Simulation summary

Within MACE-MPA-0 (machine-learned potential), CdSc2S4 [Aem2, no. 39] is found to have a G_VRH of 8.91 GPa, a Hill-averaged Young's modulus of 23.85 GPa, an ω_max(Γ) of the simulation cell of 362.3 cm⁻¹, a configurational energy (I-4 ordering taken as zero) of 18.91 meV per atom, a Poisson's ratio νH in the Hill approximation of 0.338 and a speed of sound (longitudinal, polycrystalline) of 3.573 km s⁻¹. In2GaAl3P6 [Cm, no. 8] was studied in PET-OMat-S (machine-learned potential), where its G_VRH equals 40.56 GPa and its Hill-averaged Young's modulus equals 102.5 GPa. PdMnSbBi [P3m1, no. 156] was studied in PET-OMat-S (machine-learned potential), where its G_VRH equals 25.01 GPa, its Hill-averaged Young's modulus equals 66.83 GPa, its second-order elastic constant C11 equals 92.66 GPa, its second-order elastic constant C12 equals 48.56 GPa, its second-order elastic constant C13 equals 56.11 GPa and its second-order elastic constant C33 equals 107.5 GPa. Within PET-MAD-S 1.6 (machine-learned potential), ilmenite-type ZnSiO3 [R-3, no. 148] is found to have a G_VRH of 80.45 GPa, a Hill-averaged Young's modulus of 214.3 GPa, a second-order elastic constant C11 of 448.2 GPa, a second-order elastic constant C12 of 162.6 GPa, a second-order elastic constant C13 of 96.61 GPa and a second-order elastic constant C33 of 337.4 GPa. Within MACE-MPA-0 (machine-learned potential), Pb3SnO [Pm-3m] is found to have a G_VRH of 17.32 GPa, a Hill-averaged Young's modulus of 47.68 GPa, a second-order elastic constant C11 of 98.33 GPa, a second-order elastic constant C12 of 47.21 GPa and a second-order elastic constant C44 of 13.29 GPa. Within PET-OMat-S (machine-learned potential), Mg3Zn5Se2Te6 [R3m, no. 160] is found to have a G_VRH of 17.28 GPa, a Hill-averaged Young's modulus of 45.35 GPa, a Poisson's ratio νH in the Hill approximation of 0.312, a speed of sound (longitudinal, polycrystalline) of 3.697 km s⁻¹, an aggregate shear-wave velocity VS of 1.933 km s⁻¹ and an elastic Debye temperature θD of 207.9 K. Within MACE-MPA-0 (machine-learned potential), PbMgSSe [Pmm2, no. 25] is found to have a G_VRH of 16.76 GPa, a Hill-averaged Young's modulus of 43.57 GPa, a Poisson's ratio νH in the Hill approximation of 0.300, a speed of sound (longitudinal, polycrystalline) of 3.339 km s⁻¹, an aggregate shear-wave velocity VS of 1.786 km s⁻¹ and an elastic Debye temperature θD of 197.8 K. TiSiC2 [P-4m2, no. 115] was studied in PET-OMat-S (machine-learned potential), where its G_VRH equals 49.77 GPa, its Hill-averaged Young's modulus equals 136.2 GPa, its second-order elastic constant C11 equals 327.6 GPa, its second-order elastic constant C12 equals 49.97 GPa, its second-order elastic constant C13 equals 128.6 GPa and its second-order elastic constant C33 equals 286.3 GPa. Within GGA-PBE, CaPbTe2 [P4/mmm, no. 123] is found to have a G_VRH of 22.30 GPa, a Hill-averaged Young's modulus of 56.03 GPa, a second-order elastic constant C11 of 67.67 GPa, a second-order elastic constant C12 of 35.96 GPa and a second-order elastic constant C13 of 10.63 GPa. CaCdSSe [Pmm2] was studied in revPBE, where its G_VRH equals 8.16 GPa, its Hill-averaged Young's modulus equals 22.83 GPa, its Poisson's ratio νH in the Hill approximation equals 0.400, its speed of sound (longitudinal, polycrystalline) equals 3.759 km s⁻¹ and its aggregate shear-wave velocity VS equals 1.538 km s⁻¹. CoCu [Pmm2, no. 25] was studied in PET-OMat-S (machine-learned potential), where its G_VRH equals 65.71 GPa, its Hill-averaged Young's modulus equals 174.6 GPa, its Poisson's ratio νH in the Hill approximation equals 0.329, its speed of sound (longitudinal, polycrystalline) equals 5.357 km s⁻¹, its aggregate shear-wave velocity VS equals 2.707 km s⁻¹ and its elastic Debye temperature θD equals 402.1 K. Within PET-OMat-S (machine-learned potential), B2 MnAu [Pm-3m, no. 221] is found to have a G_VRH of 27.66 GPa, a Hill-averaged Young's modulus of 76.23 GPa and a Poisson's ratio νH in the Hill approximation of 0.378. ilmenite-type MgSnO3 was studied in PET-MAD-S 1.6+D3(BJ) (machine-learned potential), where its G_VRH equals 88.92 GPa, its Hill-averaged Young's modulus equals 225.7 GPa, its second-order elastic constant C11 equals 312.9 GPa, its second-order elastic constant C12 equals 131.5 GPa, its second-order elastic constant C13 equals 83.53 GPa and its second-order elastic constant C33 equals 258.6 GPa. Within EAM (force field), WTa7 [P2/m, no. 10] is found to have a G_VRH of 75.51 GPa, a Hill-averaged Young's modulus of 201.8 GPa, a Poisson's ratio νH in the Hill approximation of 0.336, a speed of sound (longitudinal, polycrystalline) of 4.240 km s⁻¹, an aggregate shear-wave velocity VS of 2.106 km s⁻¹ and an elastic Debye temperature θD of 270.1 K. ordered Mg0.75Zn0.25O [Cmmm, no. 65] was studied in rigid-ion Morse (force field), where its G_VRH equals 103.6 GPa, its Hill-averaged Young's modulus equals 259.1 GPa, its energy per atom referenced to the P4/mmm structure equals -0.55 meV per atom, its Poisson's ratio νH in the Hill approximation equals 0.251, its speed of sound (longitudinal, polycrystalline) equals 8.352 km s⁻¹ and its aggregate shear-wave velocity VS equals 4.817 km s⁻¹. InGa3Sb3As [Cm] was studied in DFT-LDA, where its G_VRH equals 31.62 GPa, its Hill-averaged Young's modulus equals 79.83 GPa, its Poisson's ratio νH in the Hill approximation equals 0.262, its Vickers hardness HV from an empirical formula equals 4.775 GPa, its speed of sound (longitudinal, polycrystalline) equals 4.141 km s⁻¹ and its aggregate shear-wave velocity VS equals 2.350 km s⁻¹. Within GGA-PBEsol, polar orthorhombic HfO2 [Pca21, no. 29] is found to have a G_VRH of 114.1 GPa, a Hill-averaged Young's modulus of 292.2 GPa, a Poisson's ratio νH in the Hill approximation of 0.280, a speed of sound (longitudinal, polycrystalline) of 5.947 km s⁻¹ and an aggregate shear-wave velocity VS of 3.285 km s⁻¹. As measured, HfO2 (P21/c) has a shear modulus of 109.2 GPa (powder, sonic resonance at room temperature). As measured, HfO2 (monoclinic, P21/c) has a Young's modulus of 240 GPa (298 K). As measured, HfO2 (phase not stated) has a Poisson's ratio of 0.2. Within rev-vdW-DF2, InTe [P63/mmc, no. 194] is found to have a G_VRH of 11.81 GPa, a Hill-averaged Young's modulus of 29.91 GPa, a second-order elastic constant C11 of 50.05 GPa, a second-order elastic constant C12 of 15.56 GPa and a second-order elastic constant C13 of 9.60 GPa. Ba2LaNbO6 [Fm-3m] was studied in MACE-MPA-0 (machine-learned potential), where its G_VRH equals 35.40 GPa, its Hill-averaged Young's modulus equals 96.85 GPa, its second-order elastic constant C11 equals 224.9 GPa, its second-order elastic constant C12 equals 71.21 GPa, its second-order elastic constant C44 equals 19.81 GPa and its Poisson's ratio νH in the Hill approximation equals 0.368. PbSrRu2O6 [Imm2, no. 44] was studied in SevenNet-l3i5 (machine-learned potential), where its G_VRH equals 44.68 GPa and its Hill-averaged Young's modulus equals 123.1 GPa. Within PET-OMat-S (machine-learned potential), α-PbO2-type GeO2 [Pbcn, no. 60] is found to have a G_VRH of 122.9 GPa, a Hill-averaged Young's modulus of 309.6 GPa, a Poisson's ratio νH in the Hill approximation of 0.259, a speed of sound (longitudinal, polycrystalline) of 7.896 km s⁻¹, an aggregate shear-wave velocity VS of 4.502 km s⁻¹ and an elastic Debye temperature θD of 702.2 K. When GeO2 (amorphous) is measured, the Poisson's ratio is 0.209 (298 K), the longitudinal speed of sound is 3510 m/s and the transverse speed of sound is 2.21 km/s (290 K). When GeO2 (amorphous, glass) is measured, the Young's modulus is 43.3 GPa. When GeO2 (amorphous, vitreous) is measured, the shear modulus is 18.9 GPa (77 K). When GeO2 (tetragonal, P42/mnm) is measured, the Debye temperature is 870 K. Ta6AlGeC4 [P-6m2, no. 187] was studied in PET-OMAD-S (machine-learned potential), where its G_VRH equals 111.4 GPa, its Hill-averaged Young's modulus equals 285.1 GPa, its second-order elastic constant C11 equals 331.9 GPa, its second-order elastic constant C12 equals 122.9 GPa, its second-order elastic constant C13 equals 178.6 GPa and its second-order elastic constant C33 equals 319.5 GPa. Cd3Al2O6 [R3m] was studied in SevenNet-0 (machine-learned potential), where its G_VRH equals 19.09 GPa, its Hill-averaged Young's modulus equals 54.46 GPa, its second-order elastic constant C11 equals 130.4 GPa, its second-order elastic constant C12 equals 107.7 GPa, its second-order elastic constant C13 equals 108.6 GPa and its second-order elastic constant C33 equals 254.3 GPa. ordered AlAs0.75Sb0.25 [Pmm2, no. 25] (fixed Ga4As3Sb cell) was studied in GFN1-xTB (tight binding), where its G_VRH equals 23.46 GPa, its Hill-averaged Young's modulus equals 57.71 GPa, its Poisson's ratio νH in the Hill approximation equals 0.230, its speed of sound (longitudinal, polycrystalline) equals 4.235 km s⁻¹, its aggregate shear-wave velocity VS equals 2.507 km s⁻¹ and its elastic Debye temperature θD equals 281.7 K.